First-principles data

Cs2Cd3Te4 (space group Ibam) by vdW-DF2 -> volume 43.1 Å3/atom [measured: volume = 37.08 Å³/atom (diffraction)]
Ba4Ga4SnSe12 (space group P-42_1c) by MS2 -> volume 29.4 Å3/atom [measured: volume = 28.69 Å³/atom (153 K, diffraction)]
ZrSnS3 (space group Pnma) by r2SCAN -> volume 25.0 Å3/atom [measured: volume = 23.63 Å³/atom (295 K, diffraction)]
orthorhombic OsB2 (space group Pmmn) by AM05 -> volume 9.0 Å3/atom [measured: volume = 9.18 Å³/atom (diffraction)]
fcc Al by r²SCAN+D3 -> volume 15.6 Å3/atom [measured: volume = 16.60 Å³/atom (diffraction)]
spinel-type K2Cd(CN)4 by PBE -> volume 25.2 Å3/atom [measured: volume = 24.06 Å³/atom (diffraction)]
CoTa2O6 (space group P4_2/mnm) by r²SCAN+rVV10 -> volume 11.3 Å3/atom [measured: volume = 11.43 Å³/atom (diffraction)]
wüstite (FeO) by PBE -> volume 9.8 Å3/atom [measured: volume = 10.12 Å³/atom (298 K, diffraction)]
Pt (space group Fm-3m) by HSE06 -> volume 15.2 Å3/atom [measured: volume = 15.09 Å³/atom (diffraction)]
Bi3FeMo2O12 (space group C2/c) by r²SCAN+rVV10 -> volume 13.6 Å3/atom
rock-salt CsF (space group Fm-3m) by vdW-DF-cx -> volume 26.9 Å3/atom [measured: volume = 27.11 Å³/atom (diffraction)]
InAlP2 (space group I-42d) by r2SCAN -> volume 22.9 Å3/atom
cubic Hf3N4 by RPBE -> volume 11.2 Å3/atom [measured: volume = 10.75 Å³/atom (diffraction)]
CoP2 (space group P2_1/c) by revPBE+D3 -> volume 12.4 Å3/atom
CsErZnSe3 (space group Cmcm) by PBE0 -> volume 30.4 Å3/atom [measured: volume = 29.45 Å³/atom (153 K, diffraction)]
Ni3Sn-type LaAl3 (space group P6_3/mmc) by RPBE -> volume 22.9 Å3/atom
body-centered cubic Rb by revPBE -> volume 99.1 Å3/atom [measured: volume = 88.14 Å³/atom (77 K, diffraction)]
Bi2ZnB2O7 (space group Pba2) by r2SCAN -> volume 12.2 Å3/atom [measured: volume = 12.13 Å³/atom (293 K, diffraction)]
TlCuSe2 (space group I-42d) by revTPSS -> volume 25.8 Å3/atom [measured: volume = 24.81 Å³/atom (diffraction)]
AuCu3-type YPt3 by r2SCAN -> volume 17.2 Å3/atom [measured: volume = 16.84 Å³/atom (diffraction)]
alpha-NaFeO2-type KBiSe2 by r2SCAN -> volume 30.5 Å3/atom [measured: volume = 30.22 Å³/atom (298 K, diffraction)]
CdI2-type MnI2 by PBE+D3 (remark: D3 may have made this false) -> volume 31.9 Å3/atom
Eu3In2P4 (space group Pnnm) by AM05 -> volume 23.7 Å3/atom [measured: volume = 25.59 Å³/atom (90 K, diffraction)]
K2AgVS4 (space group Fddd) by r²SCAN-L -> volume 26.0 Å3/atom [measured: volume = 26.18 Å³/atom (diffraction)]
GdPt2 (space group Fd-3m) by B3LYP -> volume 19.8 Å3/atom [measured: volume = 18.54 Å³/atom (diffraction)]
A15 Mo3Ga by r2SCAN -> volume 15.1 Å3/atom [measured: volume = 15.05 Å³/atom (2 K, diffraction)]
CsBa2SnS4Cl (space group P2_1/c) by r²SCAN0 -> volume 31.2 Å3/atom [measured: volume = 30.44 Å³/atom (153 K, diffraction)]
phenakite (Be2SiO4) by vdW-DF3-opt2 -> volume 8.9 Å3/atom [measured: volume = 8.82 Å³/atom (diffraction)]
Cd4P2I3 (space group Pbca) by HSE06+D3 -> volume 27.8 Å3/atom [measured: volume = 28.83 Å³/atom (diffraction)]
B11 TiAu (space group P4/nmm) by r2SCAN -> volume 16.8 Å3/atom [measured: TiAu (Pm-3m): volume = 17.23 Å³/atom (diffraction)]
CsLu7S11 (space group Cmce) by PBE+D3 -> volume 24.6 Å3/atom [measured: volume = 25.13 Å³/atom (293 K, diffraction)]
cerussite (PbCO3) by revPBE -> volume 14.8 Å3/atom [measured: volume = 13.54 Å³/atom (diffraction)]